PdMo(NH3)4O4 (I41/amd): theory against experiment

Volume. Calculations give 9.59 Å³/atom with r²SCAN+rVV10. Experiment gives 9.84 Å³/atom (diffraction).